Calculated properties

Within HSE06+D3(BJ), a two-dimensional crystal of AgC4N3 in Ima2, no. 46 (2 ML) is found to have a conduction band minimum below the vacuum level of 2.18 eV. A (11-20) slab of InAl4N2P3 in R3m, no. 160 (slab thickness = 7.3 Å) was studied in SG4, where its conduction band minimum below the vacuum level equals 4.11 eV. Within GGA-PBEsol, the (001) surface of MgH2OCl2 in Pnma (11.3 Å film) is found to have a conduction band minimum below the vacuum level of 2.93 eV. A (001) slab of CsTl2NbTe4 in I-42m, no. 121 (slab thickness = 18.0 Å) was studied in GGA-PBEsol, where its conduction band minimum below the vacuum level equals 3.69 eV. Within r²SCAN, the (11-20) surface of YGaN2 in P3m1 (3.5 Å film) is found to have a conduction band minimum below the vacuum level of 1.73 eV. When Cu2O (cuprite, Pn-3m) is measured, the electron affinity is 3.2 eV. Within vdW-DF2, a (311) slab of cuprite Cu2O (slab thickness = 3.8 Å) is found to have a conduction band minimum below the vacuum level of 4.90 eV. The (010) surface of KNa2P in Pmmn (16.0 Å film) was studied in HSE12, where its conduction band minimum below the vacuum level equals 1.86 eV. A (010) slab of wolframite InNbO4 (slab thickness = 5.8 Å) was studied in SCAN+rVV10, where its conduction band minimum below the vacuum level equals 3.93 eV. A Sb(Te) center in a sheet of Mo2SSe2Te (12.5% Sb doping) was studied in r²SCAN (remark: doubtful), where its conduction band minimum below the vacuum level equals 5.24 eV. A two-dimensional crystal of In3GaTeSe3 was studied in vdW-DF-cx (remark: doubtful), where its conduction band minimum below the vacuum level equals 4.63 eV. Within HISS, a slab model of the (001) surface of Y2O3 (slab thickness of about 13 Å) is found to have a conduction band minimum below the vacuum level of 1.21 eV. The (010) surface of CaH2PbO2Br2 in Cm (7.8 Å film) was studied in GGA-PBEsol, where its conduction band minimum below the vacuum level equals 2.43 eV. Within HSE, a slab model of the (001) surface of RbTiSe2 (thickness t ≈ 8 Å (ordered-cell indices)) is found to have a conduction band minimum below the vacuum level of 3.52 eV. A S(Cl) center in a sheet of TlOCl (sublattice concentration 1/8) was studied in GGA-PBEsol (remark: doubtful), where its conduction band minimum below the vacuum level equals 7.12 eV. The (100) surface of BeHg3S4 in I-42m (5.6 Å film) was studied in HSE, where its conduction band minimum below the vacuum level equals 4.74 eV. A (001) slab of FePSe in P2_1/c, no. 14 (slab thickness = 10.6 Å) was studied in GGA-PBEsol, where its conduction band minimum below the vacuum level equals 5.05 eV.